Calculated properties

compound	symmetry	system	theory	remark	electron affinity [eV]	observed
CuPt-ordered InAlP2 (11-20)	R3m	4.0 Å film	PBE+D3	-	3.5	-
monoclinic SnSi2O6 (001)	C2/c	5.1 Å film	PBE	-	5.0	-
trigonal HgZnS2 (11-20)	P3m1	5.9 Å film	AM05	-	3.8	-
tetragonal LaVO4 (110)	-	10.5 Å film	HSE06	-	3.7	-
MoSeTe	P3m1	sheet, 1 layer	optB88-vdW	doubtful	4.4	-
orthorhombic LaSbO4 (010)	Pbcn	12.9 Å film	PBEsol	-	2.6	-
zinc-blende AlP	F-43m	(110) surface, 11.6 Å film	PBE	-	4.5	-
zinc-blende CdS (110)	F-43m	8.4 Å film	LDA	-	4.3	CdS (P63mc): electron affinity = 4.8 eV (single crystal, photoemission)
θ-Al2O3 (100)	-	11.5 Å film	r2SCAN+D4	-	2.1	Al2O3 (amorphous): electron affinity = 3 eV
trigonal In2AlAs2Sb (11-20)	P3m1	4.3 Å film	PBEsol	-	3.7	-
GaAlSb2	P3m1	(11-20) surface, 4.3 Å film	PBE	-	3.8	-
La2N2IBr	-	sheet	PBE	doubtful	4.4	-
monoclinic Ga6TeSe5	Cm	free-standing 2D crystal, 2 layers	LDA	doubtful	3.9	-
m-HfO2 (010)	-	7.8 Å film	PBE	-	1.9	HfO2 (phase not stated): electron affinity = 2.5 eV
rutile GeO2 (100)	P4_2/mnm	11.1 Å film	PBEsol	-	6.3	-
lonsdaleite (C)	P63/mmc	(0001) surface, 12.5 Å film, hydrogen-capped	PBEsol	-	0.7	-